First-principles data

At the r²SCAN+rVV10 level, NaCl-type NTh shows a lattice constant a of 5.156 Å. In the lab, it shows a = 5.159 Å (fcc).
At the r²SCANh level, neighborite (F3MgNa) shows a calculated least direct gap of 9.17 eV.
At the PBE0 level, tetragonal Mg3N4SiSr [#88] shows a volume of 12.4 Å³/atom. In the lab, Mg3N4SiSr (I41/a) shows a volume of 12.40 Å³/atom (293 K, diffraction).
According to AM05, theta-Fe4Al13 [C2/m] has a lattice constant a of 15.319 Å, a lattice constant b of 7.947 Å, a lattice constant c of 12.324 Å and a cell angle β of 107.67 degrees. Experiment gives it a = 15.495, b = 8.084, c = 12.491 Å (monoclinic, powder XRD, on the paper's own axes).
According to BEEF-vdW, hcp Ru [P63/mmc] has an isotropic shear modulus of 188 GPa, an isotropic Young's modulus of 466 GPa, an isotropic Poisson's ratio of 0.237, an elastic constant C11 of 542 GPa, an elastic constant C12 of 171 GPa and an elastic constant C13 of 157 GPa. In the lab, Ru (P63/mmc) shows a shear modulus of 172 GPa, a Young's modulus of 414 GPa (static), a Poisson's ratio of 0.25 (hcp), a C11 of 564 GPa (single crystal, 295 K, picosecond acoustics), a C12 of 187.4 GPa (hexagonal, single crystal, 293 K, ultrasonic) and a C13 of 168 GPa (hcp, 300 K).
According to r²SCAN+D3, CuSiO3·H2O [R-3] has an elastic constant C33 of 177 GPa, an elastic constant C44 of 43.7 GPa and an elastic constant C66 of 42.7 GPa.
At the G₀W₀@HSE06 level, monoclinic Li2MoO6Te [#14] (based on the r2SCAN crystal structure) shows a calculated band gap of 5.52 eV.
At the BEEF-vdW level, tetragonal ErO4P [#141] shows a volume of 12.1 Å³/atom. Experimentally, it has a volume of 11.73 Å³/atom (diffraction).